First-principles data

AlGaAuTi (space group No. 47) | r2SCAN meta-GGA | mean Bader basin volume (Ti): 10.8 Å³ | mean Bader basin volume (Au): 24.6 Å³ | mean Bader basin volume (Ga): 16.7 Å³ | mean Bader basin volume (Al): 10.8 Å³
PbKF₃ (space group No. 198) | r2SCAN meta-GGA | energy above hull: 42 meV/atom | cohesive energy: 3.93 eV/atom | density: 4.87 g/cm³ | formation energy with spin-orbit coupling: -2.599 eV/atom
Sc₇Sb (space group No. 225) | r2SCAN meta-GGA | shear modulus: 30.4 GPa | Young's modulus: 78.1 GPa | Poisson ratio: 0.29 | density: 3.78 g/cm³ | hydrostatic bulk modulus: 60.6 GPa | universal anisotropy index: 1.9
Cs4UNp3Se8 (space group R-3m) | r²SCAN+rVV10 | magnetisation: 0.32 T | spin polarisation at Fermi level: 100 %
Al₅Rh₆Zr (space group No. 65) | r2SCAN meta-GGA | plasma frequency: 3.67 eV | rms Fermi velocity: 4.91 ×10⁵ m/s | resistivity times mean free path: 19.3 ×10⁻¹⁶ Ω m² | lowest plasma frequency: 2.83 eV | highest plasma frequency: 4.62 eV | resistivity times mean free path along best axis: 11.3 ×10⁻¹⁶ Ω m²
ZrN (space group P63/mmc) | HSE06 hybrid DFT | calculated band gap: 0.0 eV [lab value: ZrN (Fm-3m): band gap 0 eV (a metal, no gap)]
Y2CmN3 (space group P-3m1) | r2SCAN meta-GGA | interband ε2 (0.5 eV): 6.8 | interband ε2 (0.75 eV): 6.8 | interband ε2 (1 eV): 5.7 | interband ε2 (1.25 eV): 5.5 | interband ε2 (1.5 eV): 6.4 | interband ε2 (2 eV): 5.4
Ag₄AcBa (space group No. 191) | r2SCAN meta-GGA | interband ε2 (0.5 eV): 43 | interband ε2 (0.75 eV): 35 | interband ε2 (1 eV): 32 | interband ε2 (1.25 eV): 22 | interband ε2 (1.5 eV): 22 | interband ε2 (2 eV): 11
CaAgO2 (space group Cmme) | HSE06 hybrid DFT | calculated band gap: 0.0 eV
ZrSb (space group P63/mmc) | r²SCAN+rVV10 | absorption of a small sphere in water (400 to 700 nm): 15 μm²/μm³ | absorption of a small sphere in water (700 to 1350 nm): 5.9 μm²/μm³
GaAu₆Y (space group No. 12) | r2SCAN meta-GGA | bulk modulus: 118 GPa
KSbF₅ (space group No. 8) | r2SCAN meta-GGA | energy above hull: 39 meV/atom | cohesive energy: 3.84 eV/atom | density: 3.47 g/cm³ | formation energy with spin-orbit coupling: -2.716 eV/atom
Ga₄Zn₃RhLa₂ (space group No. 115) | r2SCAN meta-GGA | interband ε2 (0.5 eV): 82 | interband ε2 (0.75 eV): 37 | interband ε2 (1 eV): 32 | interband ε2 (1.25 eV): 27 | interband ε2 (1.5 eV): 28 | interband ε2 (2 eV): 20
Fe₄OF₇ (space group No. 36) | r²SCAN+U | elastic constant (C11): 196 GPa | elastic constant (C12): 79.6 GPa | elastic constant (C13): 101 GPa | elastic constant (C22): 177 GPa | elastic constant (C23): 30.9 GPa | elastic constant (C33): 236 GPa
CrBi₂O₆ (space group No. 41) | r2SCAN meta-GGA | formation energy: -1.6 eV per atom
Y₈Ge₃Te₄Se (space group No. 166) | r²SCAN+rVV10 | volume: 27 Å³ per atom